Simulation summary

Calculations on GaSb (No. 119) (-2.25% axial strain in the [110] direction) with LDA yield a volume of 21.9 Å³ per atom.
Measurements on SiO2 (P41212) at ambient pressure find a volume of 14.11 Å³/atom (10 K, diffraction). Calculations on alpha-cristobalite SiO2 (P41212) (at 12 GPa) with PBEsol yield a volume of 10.4 Å³ per atom.
With PET-OMat-S (machine-learned potential), we obtain for CrPdOSe (Pm) (+1.5% uniaxial strain along [100]) (remark: doubtful: it relaxed to a cell whose proportions differ from the given one's by over 8%) a volume of 16.1 Å³ per atom.
As measured, BaFCl (P4/nmm) at ambient pressure has a volume of 23.25 Å³/atom (diffraction). Calculations on matlockite-type BaFCl (No. 129) (at a pressure of 4.5 GPa) with PET-OMAD-S+D3(BJ) (machine-learned potential) yield a volume of 20.4 Å³ per atom.